DFT results

## Ni₄GdAs₂ (space group P4₂/mnm, No. 136)
r2SCAN meta-GGA results
volume: 14 Å³ per atom

## ThCaGe₃ (space group Pmmn, No. 59)
r2SCAN meta-GGA results
volume: 24 Å³ per atom

## Sn₂InAgS₆ (space group C2/m, No. 12)
GGA-PBEsol results
volume: 23 Å³ per atom

## L12 Pt₃Ti
r2SCAN meta-GGA results
volume: 15 Å³ per atom
expt.: volume 14.80 Å³/atom (diffraction)

## PbZr3Si4O16 (space group C222)
r2SCAN+rVV10 results
volume: 11 Å³ per atom

## PbVO3Cl (space group C2/m)
r2SCAN+rVV10 results
volume: 16 Å³ per atom

## TiNaCsO₃ (space group Cmcm, No. 63)
r2SCAN meta-GGA results
volume: 16 Å³ per atom

## PrP₅ (space group P2₁/m, No. 11)
r2SCAN meta-GGA results
volume: 22 Å³ per atom